| formula | space group | case | method | remark | result | measured |
|---|---|---|---|---|---|---|
| m-hafnium oxide(010) | - | thickness t = 7.7 Å | DFT (PBEsol) | - | ionization energy 3.7 eV | - |
| ordered W0.5Mo0.5Te2 | P-6m2 | Mo-site Fe, on 1 of 4 sublattice sites | PET-OMat-S (machine-learned potential) | doubtful: it includes the strain energy of another functional's geometry | substitution energy 1.4 eV | - |
| tin telluride (SnTe) | R-3m | ε_biaxial = +0.75%, strain plane (0001) | DFT (r2SCAN) | - | calculated gap between filled and empty levels 0.000 eV | - |
| hexagonal tantalum diboride(11-20) | - | thickness t = 6.2 Å | rSCAN | - | density of states within about 0.2 eV of the Fermi level 0.195 states/eV per atom | - |
| ordered Cd0.5Zn0.5S | - | (11-20) slab, roughly 8 angstroms thick, using the ordered phase's crystallographic axes, outermost sulfur atoms replaced by oxygen | DFT (PBE) | - | calculated smallest direct gap 1.834 eV | - |
| Cu1 Si4 Ti2 Zn1 | P-4m2 | - | DFT (PBEsol) | - | lattice constant a 3.565 Å; lattice constant c 8.544 Å | - |
| Mg1 Se2 Sr1(110) | P4/mmm | thickness t = 14.8 Å | DFT (PBEsol) | - | electron affinity 3.5 eV | - |
| CuCrGe2O6 | R3 | Ti substituting for Cr, 1 in 4 | DFT (PBE) | - | substitution energy -2.4 eV | - |
| Zn3Pb2SiCl18 | - | sheet | DFT (PBEsol) | - | hole mass (harmonic mean over directions) 3.357 m_e | - |
| S1 Se1 Sn1 | R3m | - | HSEsol | - | calculated widest gap near the Fermi level 1.128 eV; calculated gap between filled and empty levels 1.128 eV | S1 Se1 Sn1 (alloy, P-3m1): band gap 1.59 eV (nanostructure, diffuse reflectance) |
| Ba2 O6 Pb1 Ti1 | Fm-3m | neutral vacant O site, 30-atom supercell | DFT (PBE) | - | mean outward shift of the defect site's first shell of neighbours -0.147 Å; largest shift of a host atom 0.465 Å | - |
| MoSSe | Pm | sheet, 1 layer | PBE+D3(BJ) | doubtful | ionization energy 6.0 eV | - |
| strontium zirconate (SrZrO3) | Pnma | (001) surface plane, thickness t = 5.8 Å | HSE06@PBE | - | electron affinity 1.7 eV | - |
| niobium (Nb) | - | - | MEAM (force field) | - | volume 18 Å³/atom | volume 18.56 Å³/atom (diffraction) |
| ordered Hf0.5Zr0.5Cl4 | P2 | - | PET-OMat-S+D3(BJ) (machine-learned potential) | - | volume 28 Å³/atom | - |
| Mo12CoPtAl2 | Fm-3 | - | MACE-MPA-0 (machine-learned potential) | - | volume 15 Å³/atom | - |
| Mo1 Ta1 W1(110) | I4mm | thickness t = 4.5 Å | DFT (PBE) | - | density of states within about 0.2 eV of the Fermi level 1.269 states/eV per atom | - |
| Ag2In5 | C2/m | - | PW91 | - | density of states within about 0.4 eV of the Fermi level 0.420 states/eV per atom | - |
| L12 Fe3Ni(111) | - | thickness t = 8.0 Å | DFT (PBE) | - | net moment 2.0 μB/atom | - |
| TaMo2 | Fmmm | - | WC | - | density of states within about 0.2 eV of the Fermi level 0.507 states/eV per atom; mean Fermi velocity 7.814 10⁵ m/s | - |
| Te | - | (0001) film, about 12 Å thick, with S for the outermost Te | r²SCAN+D3(BJ) | doubtful | work function 6.4 eV | - |
| ordered Mg0.5Cd0.5Se(11-20) | P3m1 | thickness t = 8.5 Å | DFT (LDA) | - | electron affinity 4.2 eV | - |
| Pb2SSe | R-3m | (11-20) surface, 8.6 Å film | DFT (PBEsol) | doubtful: it includes the strain energy of another functional's geometry | surface energy 0.4 J/m2 | - |
| Al3PAs2 | I-4m2 | (100) surface, 3.9 Å film | DFT (PBEsol) | - | ionization energy 5.9 eV | - |